tetragonal B2NAs (P-4m2) (ε_[001] = -1.5%, uniaxial) was studied in HSEsol, where its calculated VBM–CBM gap equals 0.62 eV.
monoclinic MoReSe4 (Cm) (using the MoReTe4 cell parameters) was studied in r2SCAN+rVV10, where its calculated VBM–CBM gap equals 0.00 eV.
α-cristobalite-like CO2 (-1.2% biaxial strain parallel to (001)) was studied in GW (G0W0@PBE), where its calculated VBM–CBM gap equals 9.70 eV.
orthorhombic CoPdF4 (Cmmm) was studied in DFT-PBE (remark: doubtful: the run may have ended in a false, metastable or unconverged electronic or spin state), where its calculated VBM–CBM gap equals 0.00 eV.
HfTi3O8 (Cm) was studied in DFT-r2SCAN, where its calculated VBM–CBM gap equals 2.46 eV.
Within DFT-r2SCAN, monoclinic Cs2BiSbTe4 (C2/m) is found to have a calculated VBM–CBM gap of 1.01 eV.
Measurements on MgZn3O4 (alloy, P63mc) find a band gap of 3.83 eV (film, optical absorption). trigonal MgZn3O4 (P3m1) (ε_[1-100] = -1.6%, uniaxial) was studied in DFT (LDA), where its calculated VBM–CBM gap equals 1.18 eV.
Within DFT-PBEsol, a nanosheet of W3S5Te (+1.5% in-plane biaxial strain) is found to have a calculated VBM–CBM gap of 1.54 eV.
Experiment gives GaSe (layered) a band gap of 2.05 eV. tetragonal GaSe (I4/mcm) was studied in DFT (LDA), where its calculated VBM–CBM gap equals 0.00 eV.
Within DFT-PBEsol, rhombohedral Mg5Zn2O7 (R-3m) is found to have a calculated VBM–CBM gap of 3.15 eV.
Cs2Al2SO3 (R-3m) (+0.75% biaxial strain in the (0001) plane) was studied in HSE06@PBE, where its calculated VBM–CBM gap equals 4.58 eV.
orthorhombic PbSnSe2 (Pmmm) (using the PbSnS2 cell parameters) was studied in LAK (remark: doubtful: it relaxed to a cell whose proportions differ from the given one's by over 8%), where its calculated VBM–CBM gap equals 0.00 eV.